Simulation summary

According to r2SCAN meta-GGA, Pb₅SnS₄Se₂ in C2/m, #12 (uniaxially strained by -1.5% along [010]) has a computed E_g of 0.4 eV.
At the DFT (PBE) level, rock-salt yttrium nitride in Fm3̄m, #225 shows a V/N of 15 A^3/atom. When YN (Fm-3m) is measured, the volume is 14.50 Å³/atom (diffraction).
At the DFT (PBE) level, D019 MoRh3 in P63/mmc shows a V/N of 14 A^3/atom. When it is measured, the volume is 14.02 Å³/atom (diffraction).
According to optB88-vdW, VTaC₂ in R3̄m, #166 has a density of states within about 0.2 eV of the Fermi energy of 0.430 states/eV per atom and a ⟨v_F⟩ of 4.657 10⁵ m/s.
At the GFN1-xTB (tight binding) level, GeSi₂ in Imma, #74 (under an applied pressure of 3 GPa) shows a V/N of 22 A^3/atom.
At the DFT (PBEsol) level, Ta6MnCoC8 in C2/m (+1% biaxial strain in the (100) plane) shows a computed E_g of 0.0 eV.
At the DFT (PBEsol) level, NbMoN2 in P-3m1 (+3% uniaxial strain along [0001], other dimensions held) shows a density of states within about 0.2 eV of the Fermi energy of 0.425 states/eV per atom.
At the PBE+D3(BJ) level, SnHfS₄ in P3̄m1, #164 (at the lattice parameters of SnPtS₄) shows a harmonic mean of the directional hole effective masses of 0.492 m₀.
According to r2SCAN meta-GGA, Ba₂TiSnO₆ in P4/mmm, #123 has a cell parameter a of 4.074 angstrom, a lattice parameter c of 8.114 angstrom, a density of 6.624 g/cm^3, an average nearest-neighbour interatomic distance of 2.172 angstrom, a minimum first-shell coordination distance d_min of O of 1.956 angstrom and a distance from oxygen to the furthest atom in its first coordination sphere of 2.101 angstrom.
According to DFT (PBE), Sr₂TiPbO₆ in P4/mmm, #123 (remark: doubtful: it includes the strain energy of another functional's geometry) has a formation energy from the elements of -2.3 eV per atom.
According to PBE+rVV10L, Hf₄AgZnAl₆ in C2/m, #12 (+1.5% [010]/[100] shear strain) has a density of states within about 0.4 eV of the Fermi energy of 0.559 states/eV per atom.
At the r2SCAN meta-GGA level, HfZr2S6 in P-3m1 (remark: doubtful: it includes the strain energy of another functional's geometry) shows a formation energy from the elements of -1.8 eV per atom.
According to rev-vdW-DF2, MnNbS₄ in Amm2, #38 ((100)-plane biaxial strain: +2.4%) has a largest single-site spin moment (m_max) of 2.563 Bohr magnetons and an average of the two in-plane principal stresses (tension taken as positive) of 3.835 GPa.
At the PBE+U level, Li₂TiWO₆ in P4/m, #83 shows a computed E_g of 1.8 eV.
According to DFT (PBEsol), PdCoOSe in R3m, #160 has a formation energy from the elements of -0.4 eV per atom.
At the DFT (PBEsol) level, ruthenium (Ru) shows an incompressibility of 351 GPa. Measurements on it find a bulk modulus of 327 GPa (hcp).